Within EAM (force field), Ni₃Pd (C2/m, #12) is found to have a volume of 12.0 Å³ per atom.
Pb₂ZrRuO₆ (Amm2, #38) was studied in DFT-PBEsol, where its formation energy equals -1.73 eV per atom.
BeCo₂O₃ (Imm2, #44) (-2% equibiaxial strain in (001)) was studied in SevenNet-l3i5 (machine-learned potential), where its energy relative to the unstrained cell equals 2.355 meV/atom and its mean in-plane stress, positive in tension equals -1.843 GPa.
Within EAM (force field), Fe₃PtPdNi (Pmm2, #25) is found to have a volume of 12.5 Å³ per atom.
Within revPBE, LaAgCu (P6̄m2, #187) is found to have a density of states within about 0.2 eV of the Fermi level of 0.715 states/eV per atom and a mean Fermi velocity of 4.789 10⁵ m/s.
Experiment gives InP (P63mc) a band gap of 1.42 eV (nanostructure, 300 K, photoluminescence). WZ indium(III) phosphide was studied in r2SCAN+D4, where its calculated smallest direct gap equals 1.167 eV.
Sn₃S₂Se₄ (C2/m, #12) was studied in PBE+D3(BJ), where its mean distance from the Sn site to its 6 nearest neighbours equals 2.682 Å.
Within DFT-PBEsol, cuprite (copper(I) oxide) is found to have a lowest optical phonon at the zone centre (negative if imaginary) of 62.71 cm⁻¹.